Simulation summary

Compound	Space group	Case	lab value	Theory	Result
CaVSi2O6	C2/c, No. 15	-	-	DFT-HSE06	maximum magnetic moment on an individual atom 2.23 μB; net magnetization 0.00 T; energy by which FM order is favored over the best competing order -69 meV per magnetic atom
MgAl2Se4 spinel	-	-	-	r2SCAN+rVV10	net magnetic moment μ 0.0 Bohr magnetons per atom
Heusler Co2FeGe	Fm-3m	-	formation enthalpy -46 kJ/mol (give or take 0.022, at 298 K, by direct synthesis calorimetry)	DFT-PBE	formation energy from the elements -0.2 eV/atom
Ba2CeTa2N6	I4/mmm	-	-	r2SCAN+rVV10	net magnetic moment μ 0.0 Bohr magnetons per atom
SrSn2ICl5	Ama2, No. 40	-	-	r2SCAN+rVV10	net magnetic moment μ 0.0 Bohr magnetons per atom
Cu2V2O7	C2/m	-	-	DFT-PBEsol	bandwidth W of the frontier d manifold 0.93 eV; t_max (frontier d bands) 0.168 eV; spread in frontier d-orbital energies εd 0.00 eV
YPt2Ga2	P4/nmm, No. 129	-	-	DFT-r2SCAN	V/N 18 Å3/atom
CsFeTiO4	Ima2, No. 46	-	-	r2SCAN+U	formation energy from the elements -2.4 eV/atom
LiCuAu2	P4/mmm, No. 123	-	-	DFT-r2SCAN	formation energy from the elements -0.3 eV/atom
BaLa2S4	Cc, No. 9	-	-	DFT-HSE06	computed smallest valence-to-conduction band separation at the same k-point 2.98 eV
ScZrSn4	I41md, No. 109	-	-	DFT-r2SCAN	V/N 23 Å3/atom
Sr3BiI3	R-3c, No. 167	-	-	DFT-r2SCAN	shear modulus 9 GPa; Young's modulus 22 GPa
Ba2NiNbO6	Fm-3m, No. 225	-	-	r2SCAN+U	formation energy from the elements -2.7 eV/atom
NaCo2O3(OH)	P21/m, No. 11	-	-	DFT-r2SCAN	formation energy from the elements -1.4 eV/atom
LiPbBr3	R-3	-	-	r2SCAN+rVV10	net magnetic moment μ 0.0 Bohr magnetons per atom
MnAlF5	C2/c	-	-	r2SCAN+U	net magnetic moment μ 0.0 Bohr magnetons per atom
OsSbS	P21/c, No. 14	-	-	DFT-PBE	net magnetic moment μ 0.0 Bohr magnetons per atom
CdZnV2O6	P-1, No. 2	-	-	DFT-r2SCAN	formation energy from the elements -2.2 eV/atom
HfMnP	Pnma	-	-	DFT-r2SCAN	magnetic anisotropy field μ₀H_K calculated self-consistently with r²SCAN 1.9 T; magnetic hardness parameter κ (self-consistent r2SCAN) 1.30; theoretical limit of the maximum energy product (self-consistent r2SCAN) 63 kJ/m³; r²SCAN-calculated μ_0M_s 0.56 T
SrPt5	P6/mmm, No. 191	-	density 16.14 g/cm³ (Cu5Ca type)	DFT-r2SCAN	D_calc 15.75 g/cm³; E_coh 5.63 eV/atom; N(EF) 0.50 per eV per atom
Mg7Fe3O10	P-3m1	-	-	DFT-r2SCAN	maximum magnetic moment on an individual atom 3.54 μB; net magnetization 0.31 T; abs(P(EF)) 76 %; energy by which FM order is favored over the best competing order -57 meV per magnetic atom
MnCoP	F-43m, No. 216	-	MnCoP (Pnma): saturation moment per atom 1 μB (approximate)	DFT-PBE	net magnetic moment μ 0.0 Bohr magnetons per atom
NaLaS2 (sodium lanthanum sulfide)	P63mc, No. 186	-	-	DD-r2SCANH with spin-orbit coupling	computed band gap 4.2 eV
LaZn2	P6/mmm	-	-	DFT-PBE	bulk modulus K 51 GPa
La2ZrS5	C2/c, No. 15	-	La2ZrS5 (Pnma): volume 21.71 Å³/atom (100 K, diffraction)	DFT-r2SCAN	V/N 24 Å3/atom
Lu2HgF8	C2/m, No. 12	-	-	DFT-r2SCAN	D_calc 8.64 g/cm³; ΔE vs. competing phases 52 meV atom⁻¹; E_coh 5.05 eV/atom
MnPO3F	P63mc, No. 186	gap: HSE06, wavelength: 589, thickness: 500	-	r2SCAN+rVV10 with independent particles and HSE06's gap	polarization anisotropy of the absorption onset 0.29 eV; linear absorption coefficient at a wavelength of 589 nm 0.00 per μm; high-frequency dielectric constant ε∞ in the independent-particle approximation 2.61; Vd 67.0
Cs2TiTe3	C2/m, No. 12	-	-	DFT-PBE	formation energy from the elements -1.0 eV/atom
Cs2PtBr2Cl4	I4/mmm, No. 139	-	-	DFT-PBE	V/N 35 Å3/atom
Zr4Sb2H	I4/mmm, No. 139	-	-	DFT-r2SCAN	V/N 20 Å3/atom
MnCrS2	P-4m2	-	-	DFT-r2SCAN	formation energy from the elements -0.9 eV/atom
CaAl2Ge2	P-3m1, No. 164	-	-	DFT-PBE	D_calc 3.63 g/cm³; ΔE vs. competing phases -94 meV atom⁻¹; E_coh 3.64 eV/atom; N(EF) 0.12 per eV per atom